Simulation summary

CsKI2O6 in Pm, +0.75% biaxial strain in the (001) plane | GGA-PBEsol | hole mass (harmonic mean over directions): 0.685 m_e | energy relative to the unstrained cell: 0.192 meV/atom | mean in-plane stress, positive in tension: 0.433 GPa
hexagonal Mn6NiBi2 in P-62m, #189, -3% (10-10) biaxial strain | HSE03 (remark: doubtful) | spin polarisation near the Fermi level: 9.45 %
rhombohedral Sc2SeTe2 in R-3m, #166, +2.4% biaxial strain in (0001), no Poisson relaxation | sX-LDA | calculated band gap: 0.84 eV
In2Se3S2 in Cm | HSE06+D3(BJ) | calculated band gap: 1.40 eV
Pb3Hg2Se2Te3 in R3m | HSE06 hybrid DFT | calculated band gap: 0.29 eV
orthorhombic Ru3Ga2B2 in Cmmm, #65 | r2SCAN meta-GGA | density of states within about 0.2 eV of the Fermi level: 0.407 states/eV per atom
rhombohedral Sr2IrGe in R3m, #160 | TM (remark: doubtful) | mean Fermi velocity: 3.165 10⁵ m/s
Rb2O8IBr in I-4m2 | DD-r2SCANH | calculated band gap: 7.11 eV
monoclinic ZnInGeAs3 in Cm, #8, -3% (001) biaxial strain | optB88-vdW | density of states within about 0.2 eV of the Fermi level: 0.025 states/eV per atom
monoclinic RbKCu4Cl4I2 in Pm, #6 | r2SCAN meta-GGA | electron effective mass: 0.41 m_e
orthorhombic MoSn2 in Fddd, #70 | r2SCAN meta-GGA | volume: 20.9 Å³/atom
TiSnVS6 in P-31c | r2SCAN+rVV10 | magnetic moment: 0.11 μB/atom
rhombohedral SrBi2O4 in R-3m, #166 | rev-vdW-DF2 | elastic constant C33: 50.62 GPa | elastic constant C44: 4.68 GPa | Poisson's ratio (Hill average): 0.407
CdSnO3 in R32 | r2SCAN meta-GGA | calculated smallest direct gap: 1.216 eV [measured: CdSnO3 (Pnma): optical gap 3.0 eV (at an unstated temperature)]
Au3AgSn3 in Cm, +1% biaxial strain in the (100) plane | SevenNet-l3i5 (machine-learned potential) | energy relative to the unstrained cell: 0.539 meV/atom | mean in-plane stress, positive in tension: 0.385 GPa
cubic Co2O3 in Ia-3, #206, using the Mn2O3 cell parameters | GGA-PBEsol | calculated band gap: 0.00 eV [measured: unstrained Co2O3 (phase not stated): band gap 1.8 eV (approximate value)]
trigonal CdHgZn4S6 in P3m1, #156 | PET-OMAD-S+D3(BJ) (machine-learned potential) | shear modulus (Hill average): 24.76 GPa | Young's modulus (Hill average): 66.74 GPa | elastic constant C11: 102.6 GPa | elastic constant C12: 56.37 GPa | elastic constant C13: 50.94 GPa | elastic constant C33: 141.2 GPa
paramelaconite (Cu4O3) | WC | magnetic moment: 0.10 μB/atom
hexagonal HgP2 in P63/mmc, #194, +1% (0001) biaxial strain | r2SCAN+D3(BJ) | calculated smallest direct gap: 0.629 eV
hexagonal YPd2Tl3 in P6/mmm, #191 | HSE06 hybrid DFT | formation energy: -0.31 eV/atom
orthorhombic AlBiS in Cmc21, #36, -3% biaxial strain in (001), no Poisson relaxation | r2SCAN meta-GGA | mean distance to the nearest neighbour: 2.408 Å | shortest distance from Al to its first shell of neighbours: 2.252 Å | longest distance from Al to its first shell of neighbours: 2.345 Å
tetragonal Pb2SnO4 in I4/mmm, #139 | HSE06 hybrid DFT | volume: 15.1 Å³/atom
trigonal ordered AgCl0.5I0.5 in P3m1, #156, +0.5% strain applied along the [11-20] axis | GFN1-xTB (tight binding) | energy relative to the unstrained cell: 0.060 meV/atom | uniaxial stress, positive in tension: 0.117 GPa
SbB3P3As in Cm, on the lattice of AlB3P3As | HSE06 hybrid DFT | calculated band gap: 0.00 eV
cubic ScPtAgAl in F-43m, #216, using the ScPtCuAl cell parameters | HSE06 hybrid DFT | density of states within about 0.2 eV of the Fermi level: 0.355 states/eV per atom | mean Fermi velocity: 7.198 10⁵ m/s | shear modulus (Hill average): 48.71 GPa | Young's modulus (Hill average): 134.6 GPa | elastic constant C11: 225.4 GPa | elastic constant C12: 171.1 GPa
monoclinic CuHgTlTe3 in Cm, #8, using the CuHgInTe3 cell parameters | r2SCAN meta-GGA | bulk modulus: 47 GPa
orthorhombic NbMoB in Cmcm, #63 | r2SCAN meta-GGA | volume: 12.9 Å³/atom
trigonal RuCoAg2Al6 in P3m1, #156 | r2SCAN meta-GGA | formation energy: -0.30 eV/atom
orthorhombic Zr2WReS8 in Pmm2, #25 | TPSS | density of states within about 0.4 eV of the Fermi level: 0.407 states/eV per atom
trigonal V3WSi2C6 in P3m1, #156 | MACE-MPA-0 (machine-learned potential) | elastic constant C44: 46.43 GPa | Poisson's ratio (Hill average): 0.346 | longitudinal speed of sound in a polycrystal: 6.795 km/s | transverse speed of sound in a polycrystal: 3.296 km/s | elastic Debye temperature: 489.9 K
trigonal BaCaAg2As2 in P-3m1, #164 | r2SCAN meta-GGA | formation energy: -0.91 eV/atom
monoclinic SnGe4C in Cm, #8 | LAK (remark: doubtful: it includes the strain energy of another functional's geometry) | formation energy: 0.44 eV/atom